hafnium zirconium tin selenide (HfZrSn₂Se₈) in C2 was studied in DFT (PBE), where its electron band mass equals 0.64 m₀. KAg₂PS₄ in I222 was studied in MACE-MPA-0 (machine-learned potential), where its V/N equals 23.4 Å3/atom. In experiments on KAg2PS4 (I-42m), the volume is 22.56 Å³/atom (diffraction). A freestanding sheet of Bi₂Sb₂Se₃Te₃ in Cm (1 layer) was studied in PBE+D3(BJ) (remark: doubtful), where its electron affinity equals 4.74 eV. SnSiO₄(110) in C222₁ (10.2 Å film) was studied in DFT (PBEsol), where its mean nearest-neighbor separation equals 1.698 Å, its vertical distance between the film's topmost and bottommost nuclei equals 7.845 Å and its minimum atomic pair distance r_min equals 1.604 Å. Within SevenNet-l3i5 (machine-learned potential), a (101̄0)-oriented surface of tungsten titanium nitride (WTiN₂) in P3̄m1 (9.9 Å film) is found to have a specific surface energy of 1.01 J/m^2. A (100)-oriented surface of scandium indium nitride (Sc₄InN₅) in C2/m (9.2 Å film) was studied in DFT (PBEsol), where its specific surface energy equals 3.32 J/m^2. Within DFT (PBE), Ge₂SbAuTe₅(112̄0) in P3m1 (8.6 Å film) is found to have a VBM depth below vacuum of 4.66 eV. The (010) surface of W3GeSi5 in Fmm2 (6.9 Å film) was studied in DFT (PBE), where its specific surface energy equals 2.30 J/m^2. Ta at the Nb position in niobium tungsten sulfide (NbWS₄) in P6̄m2 (1 in 4) was studied in PET-OMat-S (machine-learned potential) (remark: doubtful: it includes the strain energy of another functional's geometry), where its substitution energy E_sub equals -0.12 eV. The (11-20) surface of InAlPAs in R3m (8.1 Å film) was studied in DFT (LDA), where its VBM depth below vacuum equals 5.51 eV. magnesia(001) (8.4 Å film) was studied in WC (remark: doubtful: it includes the strain energy of another functional's geometry), where its specific surface energy equals 0.97 J/m^2. Measurements on it find a surface energy of 1.2 J/m² ((001) face, extrapolated to 0 K, cleavage or contact angle). Within vdW-DF-cx, a neutral native O interstitial in TiSi₃O₈ in P2/m (48-atom cell) is found to have a calculated widest gap in the density of states around E_F of 1.186 eV and a calculated energy gap between occupied and unoccupied states of 1.186 eV. Within PET-OMAD-S+D3(BJ) (machine-learned potential), Nowotny–Juza lithium zinc phosphide is found to have a V/N of 14.5 Å3/atom. As measured, it has a volume of 16.08 Å³/atom (diffraction). Within MACE-MPA-0 (machine-learned potential), a neutral As-site vacancy (8-fold site) in tungsten diarsenide in C2/m (36-atom cell, As-rich) is found to have a ΔE_f of 1.82 eV. Neutral antisite Si on the Ge sublattice in Si₄GeC₃ in P4̄3m (32-atom cell, from the pure elements) was studied in DFT (LDA) (remark: doubtful: it includes the strain energy of another functional's geometry), where its ΔE_f equals -0.22 eV. Within HSE06@PBE, a freestanding sheet of β-gallium(II) selenide (2 layers) is found to have a VBM depth below vacuum of 5.86 eV. In the lab, GaSe (phase not stated) shows an ionisation energy of 5.4 eV.